Computed values

Task: estimate the SCAN+rVV10 result for Al2CuNi (110) (P4/mmm) (4.1 Å thick layer) (remark: doubtful: it includes the strain energy of another functional's geometry).
Answer: surface energy 1.75 J/m²

Task: estimate the HSE result for a neutral molybdenum monovacancy (V_Mo) in MoAs2 (Cmc21) (36 atoms per supercell).
Answer: density of states within about 0.4 eV of the Fermi level 0.178 states/eV per atom

Q: What does GGA-PBEsol give for neutral interstitial tin (Sn_i) in Sn12GeSiO16 (P3m1) (30 atoms per supercell)?
A: The calculated widest gap near the Fermi level is 1.565 eV and the calculated gap between filled and empty levels is 0.000 eV.

Q: What does PET-OMat-S (machine-learned potential) give for Ni3Fe (P4/nmm)?
A: The volume is 11.0 Å³ per atom.
In experiments on Ni3Fe (Pm-3m), the volume is 11.14 Å³/atom (diffraction).